Simulation summary

| compound | symmetry | system | functional | remark | result | measured |
|---|---|---|---|---|---|---|
| crystalline borazine (BNH$_2$) | - | at a pressure of 1 GPa | rVV10 | without LO-TO splitting | highest optical phonon frequency at Γ 3475 1/cm | BNH2 (P43212) at ambient pressure: highest zone-centre phonon = 3442 cm⁻¹ (105 K, ATR infrared spectroscopy) |
| GaLaSrO$_4$ | I4mm | with the lattice vectors of SrLaAlO$_4$ | PBEsol | doubtful | reciprocal of the direction-averaged inverse hole effective mass 0.821 m₀ | - |
| In$_3$LaY$_4$O$_{12}$ | P-1 | - | r²SCAN | - | mean atomic volume 13.8 A^3/atom | - |
| CuAu-ordered CuInS2 | P-4m2 | +1.6% biaxial strain in the (001) plane, other dimensions held | PBE0 | - | strong-absorption onset (α = 10 μm⁻¹) 2.366 eV; R(589 nm) 22.73 %; index of refraction n for 589 nm light 2.768; imaginary part of the refractive index at 589 nm 0.362; index of refraction n for 193 nm light 2.369; imaginary part of the refractive index at 193 nm 1.426 | unstrained CuInS2 (chalcopyrite, I-42d): refractive index = 2.6 |
| NbTaB$_3$ | Amm2 | +1.5% strain applied along the [010] axis | PBEsol | - | mean atomic volume 9.9 A^3/atom | - |
| Lu | P63/mmc | -0.75% uniaxial strain along [11-20] | r²SCAN | - | lattice constant c 5.457 Å; ρ 10.06 g/cm³; nearest-neighbor distance averaged over all atoms 3.394 Å; shortest center-to-vertex distance in the Lu coordination polyhedron 3.394 Å; longest Lu bond length in the first coordination shell 3.505 Å; mean transverse strain ε$_{trans}$ 0.170 % | unstrained Lu (hexagonal, P63/mmc): a = 3.51, c = 5.56 Å; unstrained Lu (α, hcp, P63/mmc): density = 9.84 g/cm³ (293 K) |
| Ga$_2$Al$_3$P$_2$As$_3$ | Cm | - | GFN1-xTB (tight binding) | without LO-TO splitting | highest optical phonon frequency at Γ 393 1/cm | - |
| Mo2RhAl | P4/mmm | - | r²SCAN | - | θ$_D$^el 451.4 K | - |
| HfO$_2$ | I4$_1$/amd | with the lattice vectors of AmO$_2$ | PBEsol+U | - | calculated direct gap E$_g$,dir 3.975 eV | unstrained HfO2 (monoclinic, P21/c): smallest direct gap = 5.61 eV (powder, 300 K, diffuse reflectance) |
| Al$_3$In$_2$As$_3$Sb$_2$ | Imm2 | +0.5% (001) biaxial strain | r²SCAN | - | mean atomic volume 27.6 A^3/atom | - |
| SnCd$_2$SeTe$_2$ | Immm | with the lattice vectors of Pb$_2$SnSeTe$_2$ | PBEsol | - | mean density of states in a window of roughly ±0.2 eV centred on E$_F$ 0.278 states/eV per atom | - |
| Al$_3$Ag$_4$ | I4mm | +2.4% (001) biaxial strain | revTPSS | - | mean density of states in a window of roughly ±0.2 eV centred on E$_F$ 0.416 states/eV per atom | - |